| compound | symmetry | case | experiment | functional | remark | result |
|---|---|---|---|---|---|---|
| hexagonal InGaSe2 | P-6m2 | - | - | PBE+D3(BJ) | - | theoretical smallest direct gap 0.412 eV |
| monoclinic Co2Pt3Ni | C2/m | -1% biaxial strain in the (001) plane | - | EAM (force field) | - | energy relative to the unstrained cell 1.751 meV/atom; mean in-plane stress, positive in tension -2.202 GPa |
| rhombohedral Pb4SnSe4Te | R3m | -0.75% biaxial strain in the (0001) plane | - | rev-vdW-DF2 | - | strain normal to the (0001) plane 0.792 % |
| fcc Ru | - | - | - | AM05 | - | density of states within about 0.2 eV of the Fermi level 1.042 states/eV per atom; mean Fermi velocity 6.946 10⁵ m/s |
| α-Cr | - | - | bulk modulus 160 GPa (bcc) | LDA | - | bulk modulus 305 GPa |
| trigonal La3YO6 | P3m1 | -1% uniaxial strain along [1-100] | - | revPBE | doubtful | hole mass (harmonic mean over directions) 2.314 m_e |
| tetragonal Pb2HfNbO6 | P4/mmm | -3% uniaxial strain along [100] | - | PBE | - | volume 13.9 Å³/atom |
| monoclinic GaAl3PSb3 | Cm | - | - | HSE06@PBE | - | theoretical band gap 1.02 eV |
| tetragonal Ba2TiSnO6 | P4/mmm | - | - | rigid-ion Morse (force field) | - | volume 13.4 Å³/atom |
| MgCdZn2O4 | Amm2 | +1.6% uniaxial strain along [010], other dimensions held | - | PBEsol | - | lowest optical phonon at the zone centre (negative if imaginary) 50.62 cm⁻¹ |
| tetragonal NbZr2CGe2 | I-4m2 | - | - | PBEsol | - | formation energy 0.24 eV/atom |
| WMoZn12 | R-3m | -3% biaxial strain in the (0001) plane | - | PBEsol | - | net magnetic moment 0.00 μB/atom |
| CaCdGeP2 | P63mc | -1% uniaxial strain along [11-20] | - | r2SCAN | doubtful: so small a gap may close between the k-points | theoretical band gap 0.09 eV |
| TiSnS4 | P-3m1 | +1.6% biaxial strain in the (0001) plane, other dimensions held | - | PBE+D3(BJ) | without LO-TO splitting | highest zone-center phonon frequency 361 cm-1 |
| HfPtSi | Pnma | - | - | PBEsol | - | theoretical band gap 0.00 eV |
| rhombohedral CsKH6SnO6 | R3 | +3% biaxial strain in the (0001) plane | - | GLLB-SC | - | mean electron effective mass 0.53 m_e |
| rhombohedral B6N5P | R3 | -3.6% biaxial strain in the (0001) plane | - | PBE | - | mean electron effective mass 0.40 m_e |
| tetragonal TlPbI2Br | P4/mmm | at 3 GPa | - | PBEsol | - | change in volume -11.04 % |
| orthorhombic Ti2TaPd3Ge3 | Amm2 | -1.5% biaxial strain in the (100) plane | - | r2SCAN | - | density of states within about 0.2 eV of the Fermi level 0.444 states/eV per atom; energy relative to the unstrained cell 6.131 meV/atom; mean in-plane stress, positive in tension -4.218 GPa |
| tetragonal ZrSiO4 | I4_1/amd | +0.75% uniaxial strain along [001] | unstrained ZrSiO4 (I41/amd): volume 10.86 Å³/atom (diffraction) | PBEsol | - | volume 11.0 Å³/atom |
| rhombohedral HfZr3O8 | R-3m | - | - | PBEsol | - | mean electron effective mass 0.80 m_e |
| ScAsSe2Te | - | sheet, on the lattice of ScSbSe2Te | - | PBE | - | mean distance to the nearest neighbour 2.780 Å; height between the outermost atoms 6.366 Å; mean distance from the As site to its 6 nearest neighbours 2.812 Å |
| rhombohedral Bi2FeAlS6 | R3 | - | - | PBEsol | - | formation energy -0.45 eV/atom |
| ZrNBr | - | sheet | - | RPBE | - | mean electron effective mass 0.58 m_e |